Computed values

Q: What does PBE give for Fe$_2$Pt$_2$Co$_3$ [I4/mmm] (-1.5% isotropic strain within the (100) plane)?
A: The volume per atom is 13 Å³/atom.

Q: What does PBEsol give for PdPtNi$_2$ [Cmmm] (with the lattice vectors of FePtNi$_2$)?
A: The calculated band gap E$_g$ is 0.0 eV.

Task: estimate the PBEsol result for ordered Cd$_{0.5}$Zn$_{0.5}$S [P3m1] (remark: without LO-TO splitting).
Answer: highest optical phonon frequency at Γ 325 1/cm

Task: estimate the GLLB-SC result for 6H-SiC [P6$_3$mc] (under uniaxial strain of +0.5% in the [11-20] direction).
Answer: hole effective mass (harmonic mean over directions) 0.689 mₑ
Measurements on SiC (6H, P63mc) find a hole mass of 1 m_e (p-type, Hall measurements).

Task: estimate the PBEsol result for NiSe [P4$_2$/mmc].
Answer: elastic constant C$_{13}$ 104.3 GPa, elastic constant C$_{33}$ 176.2 GPa, elastic constant C$_{44}$ 4.40 GPa and Poisson's ratio (Hill) 0.436

Task: estimate the PBE result for SnCdO$_2$ [P4mm] (at p = 4 GPa).
Answer: calculated band gap E$_g$ 0.3 eV

Q: What does HSE06@PBE give for CdCl2 [R-3m] (+3% shear strain between [0001] and [1-100])?
A: The calculated E$_g$^dir is 4.910 eV.
Experimentally, unstrained CdCl2 (R-3m) has a band gap of 6.4 eV (single crystal, near-normal-incidence reflectance).

Q: What does LDA give for Pb$_2$BiTaO$_6$ [R-3]?
A: The calculated band gap E$_g$ is 1.9 eV.

Q: What does PBEsol give for HfTaSi$_2$ [Cmmm]?
A: The density of states N(E) averaged over approximately E$_F$ ± 0.2 eV is 0.497 states/eV per atom and the Fermi velocity averaged over the Fermi surface is 5.252 10⁵ m/s.

Q: What does optB86b-vdW give for Ta$_3$Li [Pm-3n]?
A: The ΔE$_f$ is 0.4 eV per atom.

Q: What does r2SCAN give for CdNiFe$_4$O$_8$ [R3m]?
A: The total magnetic moment per atom is 0.9 μB/atom.

Q: What does r2SCAN give for TiW [Pm-3m] (-2.4% uniaxial strain along [111])?
A: The volume per atom is 16 Å³/atom.

Q: What does PBEsol give for Mg$_2$HgSeTe$_2$ [I-4m2] (remark: doubtful)?
A: The mean high-frequency relative permittivity is 7.910 and the long-wavelength index of refraction (isotropic average) is 2.812.

Q: What does MACE-MPA-0 (machine-learned potential) give for Ca$_2$HfZrO$_6$ [P4/mmm]?
A: The lowest optical phonon frequency at Γ (imaginary shown as negative) is -221.7 1/cm.

Task: estimate the revPBE result for InGaSe$_3$ [R3c] (remark: doubtful).
Answer: density of states N(E) averaged over approximately E$_F$ ± 0.2 eV 0.040 states/eV per atom

Task: estimate the PBEsol result for TaGe$_2$ [Fddd].
Answer: ΔE$_f$ -0.3 eV per atom